Simulation summary

wurtzite GaP (P63mc), -1% uniaxial strain along [11-20]
functional: DFT (PBEsol)
low-frequency dielectric constant: 12.2
experiment: unstrained GaP (zincblende, F-43m): static permittivity = 11.1 (300 K)

w-BN (P6_3mc), +2% uniaxial strain along [1-100], other dimensions held
functional: DFT-LDA
low-frequency dielectric constant: 6.8
experiment: unstrained BN (phase not stated): static permittivity = 7.1

NbVO5 (Cm)
functional: DFT (PBEsol)
low-frequency dielectric constant: 44.5

ordered Sn0.125Si0.875C (P3m1)
functional: DFT (PBEsol)
low-frequency dielectric constant: 11.0

Sc2InN3 (P-3m1)
functional: DFT (PBEsol)
low-frequency dielectric constant: 44.8

4H-SiC (P63mc), +2.4% biaxial strain in the (0001) plane
functional: DFT (PBE)
low-frequency dielectric constant: 10.8
experiment: unstrained SiC (4H, P63mc): static permittivity = 9.7 (300 K)

normal spinel Mg2SnO4 (Fd-3m)
functional: r2SCAN meta-GGA
low-frequency dielectric constant: 9.2
experiment: Mg2SnO4 (alloy, Fd-3m): static permittivity = 7.6 (microwave cavity)

Sr3PCl3 (Pm-3m)
functional: DFT (PBEsol)
low-frequency dielectric constant: 10.1

CSiO4 (I4_1md)
functional: DFT (PBEsol)
low-frequency dielectric constant: 6.1

BaSb2O6 (P-31m)
functional: DFT (PBE)
low-frequency dielectric constant: 10.2

alpha-Si3N4 (P31c), -1.5% biaxial strain in the (10-10) plane, other dimensions held
functional: DFT (PBEsol)
low-frequency dielectric constant: 8.2
experiment: unstrained Si3N4 (α, P31c): static permittivity = 7.68 (CVD, at 35 GHz, density 3.15 g/cm3)

MgPbO3 (R3c)
functional: DFT (PBE)
remark: doubtful
low-frequency dielectric constant: 15.9

ordered Mg0.75Zn0.25Se (Cmmm)
functional: DFT (PBEsol)
remark: doubtful
low-frequency dielectric constant: 28.6

RbF (Fm-3m), +2% uniaxial strain along [110], other dimensions held
functional: DFT-LDA
low-frequency dielectric constant: 6.4
experiment: unstrained RbF (NaCl structure, Fm-3m): static permittivity = 6.5 (300 K)

Cs2S (Fm-3m)
functional: DFT-LDA
low-frequency dielectric constant: 6.9

NaHgAs3O6 (R3)
functional: DFT (PBEsol)
low-frequency dielectric constant: 12.4

ordered Sc0.5Al0.5N (R-3m)
functional: DFT (PBE)
low-frequency dielectric constant: 33.7

AlBN2 (Pmc2_1)
functional: DFT (PBEsol)
low-frequency dielectric constant: 10.4

rutile TiO2 (P42/mnm), +1.5% shear strain between [100] and [001]
functional: DFT (PBEsol)
remark: doubtful
low-frequency dielectric constant: 528.2
experiment: unstrained TiO2 (rutile, P42/mnm): static permittivity = 100 (ceramic)

B2AlP2As (P3m1)
functional: DFT (PBE)
low-frequency dielectric constant: 10.8

ordered Sc0.5Ga0.5N (P3m1), +3% biaxial strain in the (11-20) plane
functional: DFT (PBEsol)
low-frequency dielectric constant: 13.5

Al4PAs2Sb (Pmm2), +1.6% uniaxial strain along [100]
functional: DFT (PBEsol)
remark: doubtful
low-frequency dielectric constant: 12.2

c-Na3PS4, +4.5% uniaxial strain along [111]
functional: DFT (PBEsol)
low-frequency dielectric constant: 11.3

HgO (P3_221), +1.5% uniaxial strain along [1-100]
functional: PBE+D3(BJ)
remark: doubtful
low-frequency dielectric constant: 12.0
experiment: unstrained HgO (Pnma): static permittivity = 9.4 (298 K, yellow form, at 100 kHz)